DFT-PBEsol run on Fe2CoGe (P4/mmm), +0.5% biaxial strain in the (100) plane (remark: without LO-TO splitting) finished: highest optical phonon frequency at Γ = 292 cm-1
DFT-r2SCAN run on Al2PSb (R3m), at 2 GPa (remark: without LO-TO splitting) finished: highest optical phonon frequency at Γ = 433 cm-1
PET-OMat-S+D3(BJ) (machine-learned potential) run on CaZn7S5Se3 (P3m1) (remark: without LO-TO splitting) finished: highest optical phonon frequency at Γ = 344 cm-1
DFT-PBEsol run on chalcopyrite ZnSiP2 (I-42d), external pressure of 2.5 GPa (remark: without LO-TO splitting) finished: highest optical phonon frequency at Γ = 499 cm-1; vs measured: ZnSiP2 (I-42d) at ambient pressure: highest zone-centre phonon 494 cm⁻¹ (optical phonon spectroscopy)
CHGNet 0.3.0 (machine-learned potential) run on CsKH2I4 (I422), external pressure of 1.5 GPa (remark: without LO-TO splitting) finished: highest optical phonon frequency at Γ = 320 cm-1
DFT-HSE06 run on Ni2AuAg (Fm-3m) (remark: doubtful: the run may have ended in a false, metastable or unconverged electronic or spin state; without LO-TO splitting) finished: highest optical phonon frequency at Γ = 232 cm-1
DFT-PBEsol run on Au2SnS3 (Cc) (remark: without LO-TO splitting) finished: highest optical phonon frequency at Γ = 369 cm-1
SevenNet-0 (machine-learned potential) run on Li2Ga (Cmcm) (remark: without LO-TO splitting) finished: highest optical phonon frequency at Γ = 344 cm-1